First-principles data

In8TeSeS2 (space group Pmm2), m/n superlattice, m = 1, n = 1 by PET-MAD-S 1.6 (machine-learned potential) → volume 26.9 Å³ per atom
InCu4Y (space group F-43m) by r2SCAN → volume 15.5 Å³ per atom
BiGaInCoLa (space group Pmmm), m/n superlattice, m = 1, n = 1 by HSEsol → volume 23.1 Å³ per atom
Cu3Zn3Au2 (space group Pmmn), m/n superlattice, m = 2, n = 2 by r2SCAN → volume 13.9 Å³ per atom
SnRh3 (space group Pm-3m) by PET-OMAD-S (machine-learned potential) → volume 14.9 Å³ per atom
Na4SiGeO6 (space group Cm), m/n superlattice, m = 2, n = 2 by r2SCAN+rVV10 → volume 13.1 Å³ per atom
Cd3Tm (space group Pm-3m) by PBEsol → volume 23.3 Å³ per atom [experimental value: Cd3Tm (Cmcm): volume 22.60 Å³/atom (diffraction)]
Ga4P2SbAs (space group Pm), m/n superlattice, m = 2, n = 2 by PET-OMAD-S (machine-learned potential) → volume 22.6 Å³ per atom